crystal & space group & system & method & remark & result & expt. \\
\hline
La$_2$ZnTi$_3$O$_{10}$ & I$\bar{4}$m2, tetragonal & -0.5% biaxial strain in the (001) plane & PBE & - & lattice constant a 3.822 Å; lattice constant c 27.61 Å; density 5.327 g/cm³; mean distance to the nearest neighbour 1.988 Å; shortest distance from La to its first shell of neighbours 2.509 Å; longest distance from La to its first shell of neighbours 2.932 Å & - \\
Zn$_3$As$_2$ & Pn$\bar{3}$m, cubic & - & RPBE & - & volume 21.4 Å³ per atom & volume 19.61 Å³/atom (diffraction) \\
Cs$_2$TaNbO$_6$ & Pmm2, orthorhombic & - & PBE & doubtful & hole mass (harmonic mean over directions) 1.665 m_e & - \\
ZrSe2 & P21/c & - & LAK & doubtful: it includes the strain energy of another functional's geometry & formation energy -1.36 eV per atom & - \\
ScAl$_3$O$_6$ & Cm, monoclinic & +0.5% biaxial strain in the (100) plane & PBE & - & longest distance from Al to its first shell of neighbours 2.184 Å; strain normal to the (100) plane -0.386 % & - \\
AuBiTe$_2$ & P3m1, trigonal & - & MACE-MPA-0 (machine-learned potential) & - & formation energy -0.03 eV per atom & - \\
Co$_3$Ni$_2$Si$_{10}$ & C2/m, monoclinic & +0.75% shear strain between [010] and [001] & LDA & - & density of states within about 0.4 eV of the Fermi level 0.207 states/eV per atom; energy relative to the unstrained cell 0.160 meV/atom; shear stress 0.553 GPa & - \\
wurtzite MgTe & P6$_3$mc, hexagonal & -1% biaxial strain in the (11-20) plane & PBEsol & - & lowest optical phonon at the zone centre (negative if imaginary) 34.93 cm⁻¹; mean electronic relative permittivity 5.583 & - \\
RuCo$_3$ & P$\bar{6}$m2, hexagonal & - & MACE-MPA-0 (machine-learned potential) & - & volume 11.8 Å³ per atom & - \\
SnCN$_2$ & R$\bar{3}$m, rhombohedral & - & MACE-MPA-0 (machine-learned potential) & - & lowest optical phonon at the zone centre (negative if imaginary) -87.51 cm⁻¹ & - \\
TiNb$_2$N$_3$ & C2/m, monoclinic & - & PET-OMat-S (machine-learned potential) & - & lowest optical phonon at the zone centre (negative if imaginary) -167.5 cm⁻¹ & - \\
SnWSe$_4$ & P2/m, monoclinic & - & LDA & - & density of states within about 0.2 eV of the Fermi level 0.380 states/eV per atom & - \\
TaN & P6$_3$/mmc, hexagonal & - & r2SCAN & - & density of states within about 0.2 eV of the Fermi level 0.143 states/eV per atom; shear modulus (Hill average) 235.1 GPa; Young's modulus (Hill average) 579.0 GPa; elastic constant C11 686.3 GPa; elastic constant C12 240.7 GPa; elastic constant C13 173.2 GPa & TaN (hcp): Young's modulus 575.6 GPa \\
antiperovskite Na$_3$OI & - & -1.2% biaxial strain in the (001) plane & r2SCAN & - & calculated band gap 2.61 eV & - \\
CrPtTe$_4$ & P2/m, monoclinic & at 2 GPa & PBE & - & net magnetic moment 0.46 μB per atom & - \\
TiCrN2 & P-3m1 & +0.5% biaxial strain in the (0001) plane & PBEsol & - & density of states within about 0.4 eV of the Fermi level 0.603 states/eV per atom; spin polarisation near the Fermi level 32.20 %; largest spin moment on one atom 2.314 μB; energy relative to the unstrained cell 0.747 meV/atom; mean in-plane stress, positive in tension 2.720 GPa & - \\